## NiPd5Hg4 (P4/mmm)
DFT-r2SCAN results
remark: the magnetic order is undecided
maximum local magnetic moment: 0.96 Bohr magnetons
saturation magnetization: 0.07 T
magnitude of the spin polarization at the Fermi level: 34 %
energy advantage of parallel spin alignment over the best alternative arrangement: 3 meV per magnetic atom

## rhombohedral bismuth ferrite (R3c)
DFT-HSE06 results
maximum local magnetic moment: 3.93 Bohr magnetons
saturation magnetization: 0.00 T
energy advantage of parallel spin alignment over the best alternative arrangement: -188 meV per magnetic atom
lab value: ordered moment 3.9 μB (for Fe, give or take 0.2, including the spin that spreads onto neighbouring oxygen, at 5 K, by inelastic neutron scattering, on a single crystal); BiFeO3 (R3c): saturation magnetisation 0.0013 T (298 K, approximate, epitaxial film of an antiferromagnet)

## tetragonal Y2Sc2ZrP3 (I-4m2)
r²SCAN+rVV10 results
maximum local magnetic moment: 0.44 Bohr magnetons
saturation magnetization: 0.00 T
magnitude of the spin polarization at the Fermi level: 0.00 %
energy advantage of parallel spin alignment over the best alternative arrangement: -16 meV per magnetic atom

## hexagonal MgNi4S5 (P63/mmc)
r²SCAN+rVV10 results
maximum local magnetic moment: 1.33 Bohr magnetons
saturation magnetization: 0.00 T